Comparing methods with experiment: shear modulus

### Fe3Al2Si3O12 (Ia-3d)
| source | value | notes |
|---|---|---|
| PBE0 | 90.1 GPa | calculated |
| LDA | 81.9 GPa | calculated |
| HSE | 90 GPa | calculated |
| lab | 95.2 GPa | almandine, 298 K, average over crystal directions |
| lab | 99 GPa | almandine garnet |
| lab | 98 GPa | garnet, 298 K |
| lab | 92.1 GPa | polycrystal, ultrasonic |

### Na2Al2Si3O10·2H2O (Fdd2)
| source | value | notes |
|---|---|---|
| r²SCAN | 33.5 GPa | calculated |
| lab | 27.4 GPa | natrolite, single crystal, 298 K, isotropic aggregate value |

### B1 BaO
| source | value | notes |
|---|---|---|
| GGA-PBE | 35.38 GPa | calculated |
| LDA | 40.68 GPa | calculated |
| GGA-PBEsol | 37.7 GPa | calculated |
| lab | 36.7 GPa | rock salt, 280 K, adiabatic, Hill average of single-crystal constants, ultrasonic pulse |

### KCu4Se3 (P4/mmm)
| source | value | notes |
|---|---|---|
| GGA-PBEsol | 17 GPa | calculated |
| r²SCAN | 16 GPa | calculated |
| lab | 13 GPa | polycrystal, from ultrasonic sound velocities |

### UO2 (Fm-3m)
| source | value | notes |
|---|---|---|
| GGA-PBE | 87.5 GPa | calculated |
| GGA-PBEsol | 97.3 GPa | calculated |
| revTPSS | 90.3 GPa | calculated |
| lab | 87 GPa | cubic, polycrystal, 293 K |
| lab | 83.41 GPa | fluorite, 296 K, Hill average of measured single-crystal constants, ultrasonic pulse |

### MgSiO3 (Pbca)
| source | value | notes |
|---|---|---|
| r²SCAN | 79 GPa | calculated |
| lab | 75.7 GPa | enstatite (orthorhombic pyroxene), single crystal, 298 K, isotropic average |
| lab | 75.4 GPa | enstatite, 298 K, Voigt-Reuss-Hill average |
| lab | 76 GPa | enstatite, 298 K, polycrystalline average |

### anhydrite (CaSO4)
| source | value | notes |
|---|---|---|
| r2SCAN+rVV10 | 34 GPa | calculated |
| GGA-PBEsol | 32.07 GPa | calculated |
| r²SCAN | 34 GPa | calculated |
| lab | 29.1 GPa | anhydrite, isotropic polycrystalline average |
| lab | 33.6 GPa | anhydrite, isotropic polycrystalline average |
| lab | 29.3 GPa | 295 K, Voigt-Reuss-Hill average of measured elastic constants |
| lab | 34 GPa | anhydrite |

### AlB2-type CrB2 (P6/mmm)
| source | value | notes |
|---|---|---|
| GGA-PBEsol | 147.5 GPa | calculated |
| HSE | 212.3 GPa | calculated |
| GGA-PBE | 191 GPa | calculated |
| lab | 175 GPa | single crystal, 300 K, rectangular parallelepiped resonance |

### fluorite-type SrF2
| source | value | notes |
|---|---|---|
| r²SCAN | 36 GPa | calculated |
| PBE0 | 34.7 GPa | calculated |
| GGA-PBE | 31.7 GPa | calculated |
| lab | 35 GPa | - |
| lab | 34.6 GPa | 300 K, Hill average of single-crystal elastic constants |
| lab | 34.5 GPa | - |
| lab | 34.9 GPa | 260 K, Hill average of single-crystal elastic constants |

### diopside (CaMgSi2O6) (C2/c)
| source | value | notes |
|---|---|---|
| GGA-PBE | 62.7 GPa | calculated |
| GGA-PBEsol | 66.8 GPa | calculated |
| PBE0 | 69.8 GPa | calculated |
| lab | 67.09 GPa | diopside, single crystal, 298 K, Hill average from single-crystal elastic constants, Brillouin scattering |
| lab | 73 GPa | powder, ultrasonic interferometry |
| lab | 72.7 GPa | Brillouin scattering |

### InSb-I
| source | value | notes |
|---|---|---|
| PBE0 | 24.3 GPa | calculated |
| r²SCAN | 22.41 GPa | calculated |
| GGA-PBE | 19.48 GPa | calculated |
| lab | 22.1 GPa | isotropic average of measured elastic constants |

### rock-salt KBr (Fm-3m)
| source | value | notes |
|---|---|---|
| r²SCAN | 8.67 GPa | calculated |
| LDA | 9.69 GPa | calculated |
| GGA-PBE | 7.51 GPa | calculated |
| lab | 7.2 GPa | rocksalt |